r2SCAN+rVV10 predicts that Li5Yb2PbBi2 (I4mm) has a crystallographic density Dx of 7.46 g/cm3, an energy relative to competing phases of 19 meV per atom, a cohesive energy (E_coh) of 2.75 eV per atom and a DOS at the Fermi level of 0.84 per eV per atom.
r2SCAN+rVV10 gives Rb2CuTaSe4 (C2, monoclinic) a formation energy of -1.11 eV per atom.
DFT-r2SCAN predicts that TlAgTe (Pnma) has a formation energy of -0.27 eV per atom. In the lab, it shows a formation enthalpy of -62.8 kJ/mol, or -0.217 eV/atom (298 K, EMF).
DFT-PBE gives Mg5(BO3)2I4 (P2, monoclinic) a formation energy of -2.06 eV per atom.
r2SCAN+U predicts that monoclinic Li2MnO3 has a shear modulus G of 91 GPa and a modulus of elasticity in tension of 221 GPa.
DFT-HSE06 predicts that Rb2Cu2ZrS4 (C2/m, monoclinic) has a calculated direct band gap of 0.81 eV.
DFT-r2SCAN gives Sc3Pt4In (R-3m, rhombohedral) a magnetic moment of 0.00 μ_B/atom.
r2SCAN+rVV10 predicts that Ba4O(IO6)(OH) (Amm2, orthorhombic) has a calculated bandgap of 1.61 eV.